We ran DFT-HSE06 on orthorhombic CaMnO3 and found that its E_f is -2.29 eV/atom. In experiments on it, the formation enthalpy is -1238 kJ/mol (powder).
When Hf3GeO8 (P-1, triclinic) is calculated with DFT-r2SCAN, the density is 9.23 g/cc, the energy above the convex hull of competing phases is 75 meV/atom and the atomization energy per atom is 7.05 eV/atom.
When BaTeSe (Cc) is calculated with r2SCAN+rVV10, the density is 5.17 g/cc, the energy above the convex hull of competing phases is 100 meV/atom and the atomization energy per atom is 3.97 eV/atom.
When Sc2Re3Os (11-20) (P6_3/mmc, hexagonal) is calculated with DFT-r2SCAN, the surface energy σ is 2.71 J m-2.
We ran DFT-HSE06 on CaMgZn2(NH2)3F5 (P1, triclinic) and found that its calculated Eg is 4.88 eV.
When PbIn16Se7S16 (100) (C2, monoclinic) is calculated with DFT-r2SCAN, the surface energy σ is 0.36 J m-2.
We ran rev-vdW-DF2 on As15NF80 (P-6m2) and found that its E_f is -1.96 eV/atom.
When NbIrSi2 (Pbam, orthorhombic) is calculated with DFT-r2SCAN, the E_f is -0.67 eV/atom.
When Zr5Ru4Si (P4/mmm, tetragonal) is calculated with DFT-r2SCAN, the net magnetization is 0.00 μ_B/atom.
When Ba2La7As3Se4S2 (I4/mmm, tetragonal) is calculated with DFT-r2SCAN, the γ (most stable face and termination) is 0.34 J m-2 and the work function Φ for the most stable facet and termination is 1.10 eV.
We ran r2SCAN+rVV10 on SrCaBi6 (Fm-3m, cubic) and found that its bulk modulus is 50 GPa.
We ran HSE06 with spin-orbit coupling where it matters, at 300 K on CdAl2O4 (R-3m) and found that its m*_DOS,e (HSE06) is 0.33 m0.
When Co5Rh16Ge7 (110) (P4/mmm, tetragonal) (slab: large) is calculated with DFT-r2SCAN, the ΔE_N* (r2SCAN) is -0.30 eV, the ΔE_O* (r2SCAN) is 0.18 eV and the r²SCAN adsorption energy difference ΔE_N* − ΔE_O* is -0.48 eV.
We ran DFT-r2SCAN on SrSiO2(OH)2 (Fdd2, orthorhombic) and found that its net magnetization is 0.00 μ_B/atom.
When GeNb2Te4 (P2_1/c, monoclinic) is calculated with the study of doping limits (r2SCAN+rVV10, against HSE06's band edges), the p-type doping limit relative to the valence band maximum is -1.17 eV and the n-type doping limit below the conduction band minimum is -0.61 eV.
We ran HSEsol on In16SbTe7S16 (Cmm2, orthorhombic) and found that its density is 4.46 g/cc.
When W8TcSi (Pmma, orthorhombic) is calculated with DFT-r2SCAN, the shear modulus μ is 161 GPa and the Young's modulus is 411 GPa.
When Zr3GeO8 (P-43m, cubic) is calculated with r2SCAN, of the electrons alone, at long wavelengths, the Δn is 0.000 and the refractive index is 2.202.
We ran r2SCAN+rVV10 on Ba3GeTe (Pnma) and found that its E_f is -1.09 eV/atom.
When Nb5In (P4/mmm, tetragonal) is calculated with DFT-r2SCAN, the E_f is -0.04 eV/atom.
When the (210) surface of TaIrB (Pnma) is calculated with DFT-r2SCAN, the surface energy σ is 2.45 J m-2.
When Nb3Rh (P4/mmm, tetragonal) is calculated with DFT-r2SCAN, the calculated Eg is 0.00 eV. In experiments on Nb3Rh (A15, Pm-3n), the band gap is 0 eV (a metal, no gap).
We ran r2SCAN+rVV10 on Na5Al32Ge4 (P4mm) and found that its density is 2.89 g/cc, its energy above the convex hull of competing phases is 25 meV/atom, its atomization energy per atom is 3.51 eV/atom and its total density of states (TDOS) at EF is 0.34 per eV per atom.
When Mg2In2Sn2O9 (P-3c1) is calculated with DFT-r2SCAN, the shear modulus μ is 72 GPa and the Young's modulus is 188 GPa.
We ran DFT-r2SCAN on B2 TiRu (Pm-3m) and found that its weighted surface energy γ̄ (Wulff shape) is 2.92 J m-2, its fraction of the Wulff shape covered by the predominant {hkl} family is 46 %, its flatness of the equilibrium crystal shape is 1, its elongation of the equilibrium morphology is 1, its sphericity of the equilibrium crystal shape is 0.97 and its energy of formation of a 5 nm nanocrystal is -0.515 eV/atom.
We ran r2SCAN+rVV10 on Ba40MoCBi15O15 (10-1) (Cm, monoclinic) and found that its surface energy σ is 0.53 J m-2.
We ran an optimally tuned hybrid (PBE-based) on tetragonal AgInSe2 and found that its tuned percentage of short-range HF exchange is 30.9 % and its quadratic spread of the Wannier function used to tune the functional is 2.55 Å².
When YSn2O3Cl (P4/nmm, tetragonal) is calculated with DFT-HSE06, the calculated min. direct gap is 2.57 eV.
When SrHf12S8 (P2/m, monoclinic) is calculated with r2SCAN, harmonic, the lowest Γ-point optical phonon frequency (r2SCAN, negative if imaginary) is 37 cm^-1, the highest Γ-point phonon frequency without LO-TO splitting (r2SCAN) is 365 cm^-1, the min. cell-doubling phonon freq. (r2SCAN, imaginary as negative) is 16 cm^-1, the max. imag. phonon freq. (r2SCAN, listed as negative, 0 if none) is 0 cm^-1, the maximum phonon frequency (r2SCAN) is 366 cm^-1 and the centre of gravity of the r²SCAN vibrational density of states is 183 cm^-1.
We ran r2SCAN+U, scaled to measurement on ZnSCl2 (R3, rhombohedral) and found that its Mn²⁺ emission energy (r2SCAN+U) is 2.29 eV.
We ran the study of adsorption in HSE06 (starting from r2SCAN's structures) on NiIr2 (101) (Immm, orthorhombic) and found that its adsorption energy E_ads of N at the HSE06 level is -0.27 eV, its adsorption energy E_ads of O at the HSE06 level is 0.77 eV and its HSE06 adsorption energy of N relative to that of O is -1.04 eV.
When Sr3RhZn2 (Pnma, orthorhombic) is calculated with r2SCAN+rVV10, the net magnetization is 0.00 μ_B/atom.